[PBEsol] NiAs-type VS [P63/mmc]: V/N = 13 Å^3/atom; vs measured: volume 14.21 Å³/atom (diffraction)
[MACE-MPA-0 (machine-learned potential)] BaPb2O3 [Immm, orthorhombic]: formation energy = -1.6 eV atom⁻¹
[LDA] LiBaAs [P-6m2, hexagonal]: theoretical direct gap E_g,dir = 0.561 eV
[r²SCAN+D3(BJ)-ATM] Mo2RuCu [P4mm, tetragonal]: V/N = 14 Å^3/atom
[PBEsol] Mg3CdSe2Te2 [R3m, rhombohedral]: bulk modulus B_0 = 42 GPa
[PBEsol+DMFT] Ni2Fe3 [Immm, orthorhombic]: largest screened d-shell local moment in the paramagnetic phase = 2.010 μB, largest instantaneous d-electron local moment = 2.470 μB
[PET-OMAD-S (machine-learned potential)] TiZrW2N4 [Amm2]: V/N = 10 Å^3/atom
[r2SCAN] B2CSe [I-42d, tetragonal] (remark: without LO-TO splitting): highest-frequency Γ mode without LO–TO splitting = 965 cm⁻¹
[PBEsol] Mg2Sc2Ni [Fmmm, orthorhombic]: density of states within about 0.4 eV of the Fermi energy = 0.702 states/eV per atom, largest normal-mode wavenumber at the simulation cell's Brillouin-zone center = 267.7 cm⁻¹
[PBEsol+DMFT] ZrNbAs [I4/mmm, tetragonal], -1.6% biaxial strain parallel to (001): largest screened d-shell local moment in the paramagnetic phase = 0.038 μB, largest instantaneous d-electron local moment = 1.687 μB, quasi-particle mass in units of the bare band mass = 1.038
[PBEsol] InBP2 [Pmc2_1, orthorhombic]: minimum optical phonon frequency ω_min at the Γ point (imaginary modes negative) = 37.76 cm⁻¹
[SevenNet-l3i5 (machine-learned potential)] Ti2RhPtGa2 [P-6m2], +1.6% biaxial strain in the (0001) plane: minimum optical phonon frequency ω_min at the Γ point (imaginary modes negative) = 36.53 cm⁻¹
[PBEsol] La2Y2Pt2O [I4/mmm, tetragonal]: room-temperature resistivity = 50 μΩ-cm
[PBEsol] Hf4SnC2Se [P-6m2, hexagonal]: minimum optical phonon frequency ω_min at the Γ point (imaginary modes negative) = 63.90 cm⁻¹, phonon resistivity ρ_ph perpendicular to c at T = 300 K = 16.49 μΩ-cm, λ = 0.378, electron mean free path λ (300 K) = 9.067 nm
[PBEsol] Al7As5Sb2 [R3m] (remark: doubtful): total (electronic + ionic) dielectric constant = 12
[v2-sregTM] SnSeTe [P-3m1, trigonal], -3% biaxial strain parallel to (0001): density of states within about 0.2 eV of the Fermi energy = 0.412 states/eV per atom